Computed values

- BiNbO4 in Pnna: HSE06+D3 heat of formation -2.1 eV/atom
- D88 Si₃Zr₅: B3LYP heat of formation -0.8 eV/atom [observed: formation enthalpy -613 kJ/mol]
- BiP₂S₇Tl₂ in C2/c: rVV10 heat of formation -0.4 eV/atom
- c-BP: LAK heat of formation -0.5 eV/atom [observed: formation enthalpy -115 kJ/mol (give or take 0.024, from β-rhombohedral boron and white phosphorus, at 298 K, by fluorine combustion calorimetry)]
- LiNO₃ in R3̄c: vdW-DF-cx heat of formation -1.1 eV/atom [observed: formation enthalpy -483.1 kJ/mol (298 K)]
- B₃Cr₅ in I4/mcm: optB86b-vdW heat of formation -0.4 eV/atom [observed: formation enthalpy -248.9 kJ/mol (tetragonal, 298 K)]
- B₄Mg in Pnma: BLYP heat of formation -0.2 eV/atom [observed: formation enthalpy -0.2179 eV/atom (298 K)]
- C15 Ir₂Y in Fd3̄m: RPBE heat of formation -0.8 eV/atom [observed: formation enthalpy -178.2 kJ/mol (powder, direct synthesis calorimetry at 1473 K)]
- perovskite KZnF3 in Pm-3m: vdW-DF-cx heat of formation -2.6 eV/atom
- MoSi2-type CuHf₂: r2SCAN-L heat of formation -0.1 eV/atom
- KZn4(BO3)3 in P2/c: DFT (PBEsol) heat of formation -2.0 eV/atom
- MnNi in P4/mmm: B3LYP heat of formation -0.4 eV/atom
- half-Heusler BiLuPt: HSE06+D3 heat of formation -1.2 eV/atom
- CCr₂Ga in P6₃/mmc: revTPSS heat of formation -0.2 eV/atom
- LaNi12B6 in Cmc21: r2SCAN+D4 heat of formation -0.4 eV/atom
- GdB6 in Pm-3m: revPBE+D3 heat of formation -0.5 eV/atom
- C15 Co₂Zr in Fd3̄m: rev-vdW-DF2 heat of formation -0.4 eV/atom [observed: formation enthalpy -107 kJ/mol (298 K, direct synthesis calorimetry)]
- CuN3 in I41/a: r2SCAN+rVV10 heat of formation 0.6 eV/atom [observed: formation enthalpy 66.7 kcal/mol (298 K, azide)]
- BaHo2CuO5 in Pnma: revPBE heat of formation -2.5 eV/atom
- MoO₇TeZn₂ in P2₁: DFT (PBEsol) heat of formation -1.6 eV/atom
- OTl₂ in R3̄m: B3LYP (remark: it relaxed far from the starting structure) heat of formation -0.6 eV/atom [observed: formation enthalpy -178.7 kJ/mol, or -0.6174 eV/atom (298 K)]
- PbTaSe2 in P-6m2: revPBE+D3 heat of formation -0.7 eV/atom
- BaTi5O11 in P21/c: DFT (PBE) heat of formation -3.1 eV/atom
- K₃Mo₁₀O₃₀ in C2/m: PBE+D3 heat of formation -2.0 eV/atom